Simulation summary

When monoclinic MoO8WZr (Cm, no. 8) (at 3 GPa) is calculated with DFT-LDA (remark: doubtful), the electron effective mass is 1.52 m_0.
We ran WC on rhombohedral FeNi (R-3m, no. 166) and found that its net magnetic moment μ is 1.5 μB/atom. In experiments on FeNi (alloy, Fm-3m), the saturation moment per atom is 1.64 μB (magnetic induction).
We ran r2SCAN meta-GGA on delafossite CuGaO2 (+1.5% uniaxial strain along [11-20]) and found that its calculated bandgap energy is 1.2 eV. Measurements on unstrained CuGaO2 (R-3m) find a band gap of 2.55 eV (powder, optical absorption).
We ran PET-MAD-S 1.6 (machine-learned potential) on CsCl-type SbY and found that its formation enthalpy is -1.0 eV/atom. When SbY (NaCl type, Fm-3m) is measured, the formation enthalpy is -1.15 eV/atom.